beta-tetraphosphorus trisulfide diiodide / r2SCAN+rVV10 / V/N: 28.0 A^3/atom [measured: volume 28.40 Å³/atom (diffraction)]